First-principles data

The (001) surface of SrPd4Si2 in P42/mnm (3.8 Å film) was studied in HSE12s, where its computed band-gap energy equals 0.00 eV.

A neutral yttrium-site vacancy (next to 3 S and 3 Se) in Y₈CSe₃S₄ in R3̄m (relative to the pure elements, supercell of 32 atoms) was studied in MACE-MPA-0 (machine-learned potential), where its E_f equals 1.15 eV.

Antimony substituting for iridium in L10 VIr (1 out of 16) was studied in HSE06, where its near-Fermi-level density of states (DOS, window half-width ≈ 0.4 eV) equals 0.565 states/eV per atom.

Within r2SCAN, a neutral antimony-on-selenium antisite in Sb₂SeTe₂ in Pnma (supercell of 40 atoms) (remark: doubtful) is found to have a total magnetization of the cell of 1 μ_B.

Within r2SCAN+SOC, a neutral phosphorus interstitial in Zr₄GaPN₂ in P6̄m2 (relative to the pure elements, supercell of 32 atoms) is found to have an E_f of -0.52 eV.

Within r2SCAN, a two-dimensional structure of ZnMoF₆ in C2/m (2L) is found to have an IP of 6.60 eV.

Tin substituting for germanium (next to 3 Ir) in Mg₄IrPdGe₂ in P6̄m2 (25% Sn-doped) was studied in r2SCAN, where its near-Fermi-level density of states (DOS, window half-width ≈ 0.4 eV) equals 0.189 states/eV per atom.

Within HSE06, a (110) slab of MgScZnIn in F4̄3m (16.8-Å-thick slab) is found to have a vacuum work function of 4.15 eV.

Sr₅V₄O₁₅ in P3̄m1 was studied in PET-OMAD-S (machine-learned potential), where its C44 equals 43.74 GPa, its max. Γ phonon freq. (computed cell) equals 865.6 cm⁻¹, its Poisson's ratio (Hill) equals 0.303, its aggregate compressional wave velocity VP equals 6.283 km s⁻¹, its speed of sound (shear waves, polycrystal) equals 3.340 km s⁻¹ and its Debye temperature from elastic constants equals 491.2 K.

Within rev-vdW-DF2, the (11-20) surface of CdZn2Se2Te in P3m1 (6.3 Å film) is found to have a computed band-gap energy of 1.66 eV.

Pt₂PdIn₄ in R3̄m was studied in r2SCAN+rVV10, where its V/N equals 20.8 Å³ per atom.

Within HSE06, a neutral arsenic-site vacancy (site 1 of 2) in In₅N₂PAs₂ in Cm (relative to the pure elements, supercell of 30 atoms) (remark: doubtful: it includes the strain energy of another functional's geometry) is found to have an E_f of 1.03 eV.

Within r2SCAN, a (010) slab of MgSnO₂ in Ama2 (9.3-Å-thick slab) is found to have an IP of 4.47 eV.

Within MACE-MPA-0 (machine-learned potential), rhombohedral barium cerate is found to have a V/N of 17.5 Å³ per atom. Experimentally, it has a volume of 17.32 Å³/atom (diffraction).

A (010) slab of Ga₄N₂PAs in Cm (7.1-Å-thick slab) was studied in r2SCAN+D4 (remark: doubtful: it includes the strain energy of another functional's geometry), where its surface energy σ equals 0.41 J/m^2.

Within LDA, MgAg₅Bi₂Se₈ in I4̄m2 (well-separated dopants) (remark: doubtful: it includes the strain energy of another functional's geometry) is found to have a pair association energy (negative favors association) of -0.023 eV.

A neutral fluorine-site vacancy in BiCrF₆ in R3̄ (supercell of 32 atoms) was studied in HSE06, where its computed widest band gap in the vicinity of the Fermi level equals 2.505 eV, its computed ε(lowest unoccupied) − ε(highest occupied) equals 2.505 eV, its total magnetization of the cell equals 13 μ_B and its maximum local spin moment equals 3.634 μ_B.

Mg₄Cd₃Hg₃S₂Se₈ in Pm was studied in PBEsol, where its V/N equals 26.9 Å³ per atom.

Antimony substituting for sulfur in Rb₂Cu₂STe in Amm2 (1 out of 6) was studied in MACE-MPA-0 (machine-learned potential), where its substitution energy equals 1.91 eV.

A (110) slab of Ta₂Nb₅ in I4/mmm (6.9-Å-thick slab) was studied in PBEsol, where its near-Fermi-level density of states (DOS, window half-width ≈ 0.2 eV) equals 1.290 states/eV per atom.

Within PBEsol, a neutral O vacancy in BaMgO2 in P3121 (36-atom cell, from the pure elements) is found to have an E_f of 5.92 eV.

Within r2SCAN+D4, a two-dimensional structure of CaPS₃ in R3̄ (2L) is found to have a CBM depth below vacuum of 3.92 eV.

Within r2SCAN, a neutral bromine-site vacancy in a sheet of LuH₂Br (relative to the pure elements, supercell of 32 atoms) is found to have an E_f of 3.85 eV.

Within LDA, a (110) slab of RuPdAs in F4̄3m (12.1-Å-thick slab) (remark: doubtful: it includes the strain energy of another functional's geometry) is found to have a surface energy σ of 1.78 J/m^2.